Computed values

formula & symmetry & system & method & remark & result & measured \\
\hline
LaY2In & I-4m2 & (100) surface, 7.1 Å film & DFT-r2SCAN & - & γ_surf 0.9 J m⁻² & - \\
CsUO3Cl & P21/m & - & DFT-PBEsol & - & atomic volume 22 Å^3/atom & volume = 22.59 Å³/atom (296 K, diffraction) \\
YAgSe2 & P212121 & (001) surface, 6.8 Å film & HSE03 & - & EA 3.8 eV & - \\
(111)-oriented Ni6Zn2N surface & Fm-3m & 8.3 Å film & r2SCAN+rVV10 & doubtful: it includes the strain energy of another functional's geometry & γ_surf 2.2 J m⁻² & - \\
Hf4CuZn & P4/mcc & neutral Cu vacancy (V_Cu), 24-atom cell & DFT-r2SCAN & - & max. displacement of host atoms 0.045 Å & - \\
(100)-oriented Ba2Bi2S5 surface & C2/m & 11.8 Å film & DFT-PBEsol & - & EA 2.6 eV & - \\
(010)-oriented Al2GaPAs2 surface & Imm2 & 17.8 Å film & revTPSS & - & EA 4.3 eV & - \\
1T-calcium iodide & - & 2D slab, 1 layer & evGW0@r2SCAN & - & theoretical minimum direct band gap 8.494 eV & - \\